First-principles data

1. Li2Mn3CuP3 (space group Pmmn): r²SCAN average volume per atom 14.8 A^3/atom
2. MnNa2Cl4 (space group Pbam, #55): r²SCAN+U+rVV10 max. AM spin splitting 0.03 eV, average altermagnetic spin splitting 0.003 eV, energy of the lowest non-altermagnetic order relative to the lowest altermagnetic order 0.0 meV per magnetic atom
3. Ca4U2O9 (space group P3c1): r²SCAN largest atomic magnetic moment 0.88 Bohr magnetons, magnetization 0.00 T, lowest energy among non-FM spin configurations, referenced to FM -3 meV per magnetic atom
4. CoBa2SbO6 (space group P63mc, #186): r²SCAN+U total magnetic moment per atom 0.00 Bohr magnetons per atom
5. Ba3ThSe7 (space group Imm2): r²SCAN modulus of rigidity 20 GPa, modulus of elasticity in tension 52 GPa
6. orthorhombic antimony selenide (space group Pnma, #62): PBE average volume per atom 29.9 A^3/atom; vs expt.: volume = 26.92 Å³/atom (diffraction)
7. spinel In2MnO4: r²SCAN+U average volume per atom 13.2 A^3/atom
8. PbLiBr3 (space group Pnma, #62): r²SCAN+rVV10 ρ 5.72 g/cm^3, signed distance to the hull of all other phases (positive above) -3 meV atom⁻¹, cohesion energy 3.16 eV per atom
9. Th2Ga (space group I4/mcm): r²SCAN compression modulus 73 GPa
10. TlCu3Mg2Y3 (space group Amm2, #38): r²SCAN compression modulus 69 GPa
11. Cu2Sr11S7 (space group R3m, #160): r²SCAN ρ 3.50 g/cm^3, signed distance to the hull of all other phases (positive above) 23 meV atom⁻¹, cohesion energy 4.13 eV per atom, DOS at the Fermi level 0.26 per eV per atom
12. MnRhSi (space group Ima2): r²SCAN average volume per atom 13.7 A^3/atom